DD-RSH-CAM run on orthorhombic PtGeO in Pca21, no. 29 finished: calculated bandgap = 1.7 eV
r2SCAN meta-GGA run on orthorhombic CoGe in Pnma, no. 62 finished: calculated bandgap = 0.0 eV; vs experiment: CoGe (P213): band gap 0 eV (metallic, no gap)